DFT results

compound, space group, case, functional, remark, result, measured
trigonal C2HfSi, "P3m1, No. 156", -, SevenNet-l3i5 (machine-learned potential), -, G_VRH 52.25 GPa; Young's modulus E in the Hill approximation 141.9 GPa; C11 270.8 GPa; C12 115.2 GPa; C13 105.6 GPa; C33 304.6 GPa, -
hexagonal C3Mo2Ti, "P-6m2, No. 187", -, SevenNet-l3i5 (machine-learned potential), -, G_VRH 124.2 GPa; Young's modulus E in the Hill approximation 331.2 GPa; C11 502.0 GPa; C12 258.3 GPa; C13 194.0 GPa; C33 697.7 GPa, -
monoclinic CoIr2RuSi8, "P2/m, No. 10", -, PET-OMat-S (machine-learned potential), -, G_VRH 46.75 GPa; Young's modulus E in the Hill approximation 128.3 GPa; Hill-averaged Poisson ratio 0.372; polycrystalline longitudinal sound velocity 5.672 km s⁻¹; transverse acoustic velocity vT in polycrystalline form 2.561 km s⁻¹; θD^el 349.2 K, -
trigonal C8PbSi7, "P3m1, No. 156", -, DFT (LDA), -, G_VRH 158.2 GPa; Young's modulus E in the Hill approximation 377.7 GPa; C11 440.1 GPa; C12 107.7 GPa; C13 61.98 GPa; C33 509.0 GPa, -
NbZrCrN3, P3m1, -, MACE-MPA-0 (machine-learned potential), -, G_VRH 103.7 GPa; Young's modulus E in the Hill approximation 274.2 GPa; C11 400.8 GPa; C12 196.1 GPa; C13 193.6 GPa; C33 347.4 GPa, -
cubic Ga2Pt, "Fm-3m, No. 225", on the lattice of PtSn2, PET-OMat-S (machine-learned potential), -, G_VRH 16.77 GPa; Young's modulus E in the Hill approximation 36.47 GPa; C11 39.74 GPa; C12 2.24 GPa; C44 15.57 GPa, -
Pb2SSe, R-3m, -, DFT (LDA), -, G_VRH 33.89 GPa; Young's modulus E in the Hill approximation 86.21 GPa; C11 106.5 GPa; C12 32.67 GPa; C13 50.08 GPa; C33 87.99 GPa, -
rock-salt SSn, "Fm-3m, No. 225", -, DFT (LDA), -, G_VRH 35.83 GPa; Young's modulus E in the Hill approximation 91.04 GPa; C11 168.0 GPa; C12 15.08 GPa; C44 20.39 GPa; Hill-averaged Poisson ratio 0.270, "SSn (Pnma): shear modulus = 23.1 GPa (at room temperature, from the speeds of sound, on a sintered polycrystal), Young's modulus = 39.6 GPa (ultrasonic pulse echo), Poisson's ratio = 0.251 (polycrystal, 97% dense, ultrasonic longitudinal and transverse speeds)"
zinc-blende Si0.5Ge0.5, -, -, DFT-PBE, -, G_VRH 55.82 GPa; Young's modulus E in the Hill approximation 133.7 GPa; C11 130.0 GPa; C12 45.57 GPa; C44 67.30 GPa, -
KLiMnS2, I-4m2, -, PET-OMat-S (machine-learned potential), not the ground state, G_VRH 10.59 GPa; Young's modulus E in the Hill approximation 28.17 GPa; C11 69.78 GPa; C12 11.24 GPa; C13 12.80 GPa; C33 41.82 GPa, -
tetragonal BIn6N8Sc, "P-42m, No. 111", -, MACE-MPA-0 (machine-learned potential), -, G_VRH 48.66 GPa; Young's modulus E in the Hill approximation 128.6 GPa; C11 158.9 GPa; C12 96.27 GPa; C13 100.3 GPa; C33 170.2 GPa, -
tetragonal ordered RbCaAs0.5Sb0.5, "P4mm, No. 99", -, DFT-PBEsol, -, G_VRH 10.74 GPa; Young's modulus E in the Hill approximation 27.43 GPa; C11 42.60 GPa; C12 4.93 GPa; C13 14.21 GPa, -